Calculated properties

InIr2Hf [I4/mmm] by HISS => average DOS within approximately ±0.2 eV of the Fermi level 0.171 states/eV per atom, avg. Fermi velocity vF 11.27 10⁵ m/s
Ba4Hg [I4/m], on the lattice of Ba4Zn by PET-OMat-S (machine-learned potential) => lowest optical phonon frequency at Γ (imaginary shown as negative) 40.79 cm⁻¹
MnBaGe [P4/nmm] by WC => average DOS within approximately ±0.2 eV of the Fermi level 0.945 states/eV per atom, spin polarization near the Fermi level -32.99 %, largest atomic spin magnetic moment 3.462 μB [measured: ordered moment = 3.7 μB (for Mn, by neutron diffraction)]
LiCs2Sb [F-43m] by DD-RSH-CAM => computed min. direct gap 1.856 eV
Na3InCl6 [R-3] by PET-OMAD-S (machine-learned potential) => B0 22 GPa
Pb5Sn3O12 [P1], +1% biaxial strain parallel to (001) by MACE-MPA-0 (machine-learned potential) => cell volume per atom 15.8 Å³ per atom
wurtzite GaP, under biaxial strain of +3% in the (11-20) plane, other dimensions fixed by HSE06 => computed VBM–CBM gap 1.98 eV [measured: GaP (wurtzite, P63mc): band gap = 2.13 eV (nanostructure, 4 K)]
TiHfZnMgN4 [P2/m], +2.4% biaxial strain parallel to (001) by r2SCAN (remark: without LO-TO splitting) => highest Γ-point phonon frequency 677 cm⁻¹
PdTl2Cl3Br [Amm2] by r²SCAN+SOC => cell volume per atom 31.6 Å³ per atom
In5Ga2P7 [R3m] by r2SCAN => lattice parameter a 4.085 Å, cell length c 70.28 Å, volumetric mass density 4.564 g cm⁻³, avg. NN distance rNN 2.475 Å
Sn2Pb2SeTe3 [R3m], +1% biaxial strain parallel to (0001) by PBEsol0 (remark: doubtful: the cells may differ in a second way, such as a distortion that only some of them made, so their differences needn't come from the stated change) => computed min. direct gap 0.944 eV
Sc2O2S [P-3m1] by PET-OMat-S+D3(BJ) (machine-learned potential) (remark: without LO-TO splitting) => highest Γ-point phonon frequency 499 cm⁻¹
Pb3S2Br2 [C2/m] by r2SCAN => heat of formation -0.90 eV/atom
Al2PtNi [P4/mmm] by r2SCAN (remark: without LO-TO splitting) => highest Γ-point phonon frequency 344 cm⁻¹
Cu2NiCa [R3m] by PBEsol => lowest optical phonon frequency at Γ (imaginary shown as negative) 91.48 cm⁻¹
ZnCdMg2Te4 [Cm] by HSE06 => mean bond length at the Cd site for 4-fold coordination 2.824 Å, mean bond length at the Mg site for 4-fold coordination 2.792 Å
PbMgP2O8 [C2/m] by HSE06+BSE => exciton binding energy (lowest direct state) 0.749 eV
In2MgGeN4 [I-42m] by vdW-DF2 => heat of formation -0.21 eV/atom
Cd2Be2S3Te [R3m] by HISS => computed VBM–CBM gap 2.34 eV
AuK2H [R-3m] by PBEsol (remark: doubtful: two programs disagree under PBEsol; without LO-TO splitting) => highest Γ-point phonon frequency 559 cm⁻¹
ZrSiO4 [I41/amd] by TPSSh => computed VBM–CBM gap 5.82 eV [measured: band gap = 6.5 eV (body-centred tetragonal, approximate)]
Fr2NaBiH2F4 [I4/mmm] by HSE06 => cell volume per atom 20.5 Å³ per atom
Ga2In2P3Sb [R3m] by r2SCAN => heat of formation -0.33 eV/atom
GaHf2N [P63/mmc] by r2SCAN => lowest optical phonon frequency at Γ (imaginary shown as negative) 58.53 cm⁻¹
SnAuPdZr [F-43m], cell parameters taken from ZrPdCuSn by PBEsol => average DOS within approximately ±0.2 eV of the Fermi level 0.352 states/eV per atom
Ba2CaSnTe4 [P2/m] by r2SCAN (remark: doubtful) => direction-averaged hole mass mh (harmonic mean) 0.636 mₑ
In2ScYN4 [R3m] by MS-PBEl => me* 0.41 mₑ
Zn4BeS4Te [R3m], uniaxial strain ∥ [11-20]: -2.4% by HISS => computed VBM–CBM gap 1.37 eV
YSr3Si4 [Cm] by LDA => cell volume per atom 24.4 Å³ per atom
In4Al2AsSb5 [P3m1], +2% biaxial strain in the (0001) plane by HISS => computed min. direct gap 0.518 eV, strain energy 9.141 meV/atom, average in-plane stress (tensile positive) 2.270 GPa
KCsS [P42/mmc] by GAM => direction-averaged hole mass mh (harmonic mean) 2.320 mₑ, arithmetic mean of the Voigt and Reuss shear moduli 4.67 GPa, polycrystalline Young's modulus (Hill) 12.69 GPa, second-order elastic constant C11 22.53 GPa, second-order elastic constant C12 13.72 GPa
Cd2Sr2SiGe [P4mm] by LDA (remark: without LO-TO splitting) => highest Γ-point phonon frequency 233 cm⁻¹